Simulation summary

[HSEsol] TaCuO3 (C2/m, no. 12): calculated band gap = 2.94 eV [observed: TaCuO3 (R-3c): band gap = 2.23 eV (powder, diffuse reflectance)]
[HSE06] zircon-type VNdO4 (remark: 4f levels left out): calculated least direct gap = 4.61 eV [observed: optical gap = 3.72 eV (zircon, single crystal, 298 K, direct, from Urbach-edge fit, optical absorption)]
[r2SCAN] NiGeTeO6 (P-31c), (0001) surface: surface energy = 0.79 J/m²
[r2SCAN] monoclinic BiBaO3(100) surface (C2/m, no. 12): work function = 3.04 eV
[r2SCAN+rVV10] As2Te2Se (R-3m, no. 166): calculated band gap of a free layer = 0.96 eV
[PBEsol] ZnSr2S3 (Pnma, no. 62): formation energy = -1.72 eV per atom
[RPBE] Cr3Si-type HgZr3 (remark: −2.24 eV and −1.82 eV on other faces): adsorption energy of OH by RPBE = -2.078 eV
[r2SCAN+rVV10] Mg3TiO8B2 (Pmc2_1, no. 26): net magnetic moment = 0.00 μB per atom
[RPBE] Ni4Pb3Sn (Pmmn), (001) surface: adsorption energy of H by RPBE = -0.38 eV, adsorption energy of OH by RPBE = 0.31 eV, adsorption energy of H less that of OH by RPBE = -0.69 eV
[DD-RSH-CAM] CdCN2 (R-3m, no. 166): calculated band gap by DD-RSH-CAM = 4.63 eV
[HSE06] Y2P4O13 (C2/c, no. 15): calculated band gap = 7.49 eV
[r2SCAN] TiAl8Sc7F48 (R-3, no. 148): formation energy = -4.03 eV per atom
[HSE06] CaLi2SiO4 (I-42m, no. 121): volume = 10.3 Å³ per atom [observed: volume = 10.33 Å³/atom (diffraction)]
[HSE06+D3] BeZn3O4 (I-42m, no. 121): calculated least direct gap = 3.45 eV, density = 5.51 g/cm³, energy above competing phases = 44 meV/atom
[r2SCAN] Ni13Zn3 (Amm2): spin polarisation of the current, negative for the minority spin = 75 %, lowest plasma frequency of any direction = 4.60 eV, highest plasma frequency of any direction = 5.20 eV, resistivity times mean free path = 10.0 10⁻¹⁶ Ω m², resistivity times mean free path, along the best axis = 9.3 10⁻¹⁶ Ω m², resistivity times mean free path, along the worst axis = 10.5 10⁻¹⁶ Ω m²
[r2SCAN] Nb2CuCS2(10-12) surface (P3m1, no. 156): surface energy = 0.91 J/m²
[PBEsol] skutterudite Ru4CeSb12: formation energy = -0.34 eV per atom
[HSE06] ZrGeTe3 (R-3, no. 148): calculated least direct gap = 0.66 eV, calculated band gap with spin-orbit coupling = 0.29 eV
[r2SCAN] Cd4Ta2O9 (P-3c1): calculated band gap = 2.84 eV
[r2SCAN] Mo5C2 (C2/c): bulk modulus = 298 GPa
[r2SCAN+rVV10] Ta12CTe48 (P4, no. 75), no spin: formation energy = -0.23 eV per atom
[r2SCAN] Sr2MnZn2As2O2 (I4/mmm), (107) surface: work function = 2.71 eV
[r2SCAN, against HSE06's band edges] CdAg4Ge2S7 (Cc, no. 9), chlorine interstitial (Cl_i): defect's donor level, below the conduction-band bottom = 0.93 eV, defect's acceptor level, above the valence-band top = 0.93 eV, defect's deepest level, from the nearer band edge = 0.93 eV
[derived from a search for surface states (r2SCAN+rVV10)] InZn2AgTe4 (I-42m, no. 121) (remark: may differ on a face or cut of like energy): share of the crystal's semilocal gap that the face keeps = 95 %
[r2SCAN] TiHg7Rb16F32(100) surface (P4/mmm, no. 123) (remark: perhaps lowered by a distortion): surface energy = 0.20 J/m²
[r2SCAN+rVV10] Er2RhGa3 (Cm), (31-2) surface: surface energy = 1.49 J/m²
[LDA] TiAlN2 (R-3m, no. 166): formation energy = -1.75 eV per atom
[r2SCAN] TiBi2O5 (Cmc2_1, no. 36): formation energy = -2.07 eV per atom
[r2SCAN] Ga2ZnSc3(01-11) surface (P-3m1, no. 164): surface energy = 1.46 J/m²
[r2SCAN+rVV10] Ru2NbSc (Fm-3m, no. 225): shear modulus = 103 GPa, Young's modulus = 265 GPa
[r2SCAN] IrSr2O4 (I4/mmm, no. 139) (remark: the magnetic order is undecided): largest atomic moment = 0.43 μB, magnetisation = 0.11 T, size of the spin polarisation at Fermi level = 66 %, lead of parallel spins over the best other order = 0.0 meV per magnetic atom [observed: IrSr2O4 (I41/acd): saturation moment per atom = 0.02 μB (weak ferromagnetic net moment from canted spins); IrSr2O4 (tetragonal layered perovskite, I41/acd): ordered moment = 0.36 μB (single crystal, for Ir, single-crystal neutron scattering)]
[r2SCAN] chalcopyrite SnBeAs2(110) surface (I-42d, no. 122) (remark: on (110), S nearest to Sn, H to As): barrier to splitting adsorbed H2S in the try's functional = 0.02 eV, transition-state energy for splitting H2S in the try's functional = -0.80 eV